DFT results

- gamma-GaSe, (0001) biaxial strain, ε = -2%: optB88-vdW average volume per atom 25 Å3/atom; vs lab value: unstrained GaSe (P63/mmc): volume 24.13 Å³/atom (diffraction)
- Al$_{8}$C$_{3}$Si$_{3}$ in Cm, No. 8, (001) biaxial strain, ε = +3%: MACE-MPA-0 (machine-learned potential) average volume per atom 15 Å3/atom
- PbSi (lead silicide) in Pm$\bar{3}$m, No. 221: GGA-PBE mass per unit volume 8.114 g/cm^3, average nearest-neighbor distance 3.151 angstrom, unit cell dimension a 3.638 angstrom, shortest interatomic distance involving Pb 3.151 angstrom
- V$_{4}$AlTe$_{8}$ (vanadium aluminum telluride) in F$\bar{4}$3m, No. 216: r²SCAN net magnetic moment μ 0.5 μB per atom
- TiNb$_{3}$Li$_{4}$ intermetallic in Im$\bar{3}$m, No. 229, (111) biaxial strain, ε = -2%: MACE-MPA-0 (machine-learned potential) strain energy 5.760 meV per atom, mean in-plane stress (negative in compression) -3.170 GPa
- InBNSb in R3m, No. 160: GGA-PBEsol lowest zone-centre optic mode frequency (negative when imaginary) 79.73 cm⁻¹
- ordered Sn$_{0.5}$Si$_{0.5}$O$_{2}$ in Cmmm, No. 65, (001) biaxial strain, ε = +1%: GGA-PBEsol lowest zone-centre optic mode frequency (negative when imaginary) 141.4 cm⁻¹, average high-frequency dielectric constant 4.124, long-wavelength index of refraction (isotropic average) 2.031
- Li2VTaO6 in R3: GGA-PBE formation energy per atom -2.5 eV atom⁻¹
- Re$_{2}$AlB$_{2}$ (rhenium aluminum boride) in Cmmm, No. 65: GGA-PBEsol (remark: without LO-TO splitting) highest-frequency Γ mode without LO–TO splitting 769 cm⁻¹
- ScGe$_{2}$SbTe$_{5}$ in P3m1, No. 156: rev-vdW-DF2 average electron effective mass 0.26 m_e
- LaYS$_{3}$ (lanthanum yttrium sulfide) in P3m1, No. 156, uniaxial [11$\bar{2}$0] strain of +1%: MACE-MPA-0+D3(BJ) (machine-learned potential) lowest zone-centre optic mode frequency (negative when imaginary) 73.44 cm⁻¹
- LiCH$_{3}$S$_{3}$ in Pna2$_{1}$, No. 33: HSE06@PBE calculated band-gap energy 3.6 eV
- Cs$_{2}$PtC$_{2}$ (cesium platinum carbide) in P$\bar{3}$m1, No. 164: PW91 calculated band-gap energy 1.2 eV
- rutile TiO$_{2}$: GGA-PBEsol (remark: doubtful: it includes the strain energy of another functional's geometry) energy relative to anatase 21.07 meV per atom
- RuIrNiCu intermetallic in Pmm2, No. 25, uniaxial [100] strain of -1.5%: DFT-LDA density of states N(E) averaged over approximately E$_{F}$ ± 0.2 eV 1.005 states/eV per atom, average band velocity magnitude at E$_{F}$ 3.026 10⁵ m/s
- B2 TaMo, (111) biaxial strain, ε = +1.5%: r²SCAN (remark: without LO-TO splitting) highest-frequency Γ mode without LO–TO splitting 228 cm⁻¹
- MoVS$_{2}$Te$_{2}$ in P3m1, No. 156: PBE+D3(BJ) net magnetic moment μ 0.1 μB per atom
- PbZnS$_{2}$ (lead zinc sulfide) in R3m, No. 160: DFT-LDA mass per unit volume 5.659 g/cm^3, average nearest-neighbor distance 2.418 angstrom, unit cell dimension a 3.838 angstrom, lattice constant c 23.24 angstrom, average distance from the Zn site to its 4 nearest neighbors 2.321 angstrom
- Ge2Bi2S5, sheet: GGA-PBEsol E$_{vac}$ − E$_{CBM}$ 5.1 eV
- Ba$_{3}$ZrSn$_{2}$O$_{9}$ (barium zirconium tin oxide) in P$\bar{3}$m1, No. 164: MACE-MPA-0 (machine-learned potential) average volume per atom 15 Å3/atom
- NaMg$_{4}$LaP$_{4}$ (sodium magnesium lanthanum phosphide) in P2/m, No. 10: GGA-PBEsol formation energy per atom -0.8 eV atom⁻¹
- FeSeS in Pmn21, +2.4% biaxial strain in the (100) plane: GGA-PBE calculated band-gap energy 0.4 eV
- Sr3HfZrO7 in I4mm: GGA-PBE calculated band-gap energy 3.3 eV
- In$_{2}$GaAl$_{2}$P$_{5}$ (indium gallium aluminum phosphide) in R3m, No. 160: SevenNet-l3i5 (machine-learned potential) single-crystal elastic constant C44 31.12 GPa, Hill-averaged Poisson ratio 0.261, Vickers hardness (empirical model) 5.451 GPa, aggregate compressional wave velocity V$_{P}$ 5.505 km/s, speed of sound (shear waves, polycrystal) 3.130 km/s, Debye temperature derived from elastic moduli 364.8 K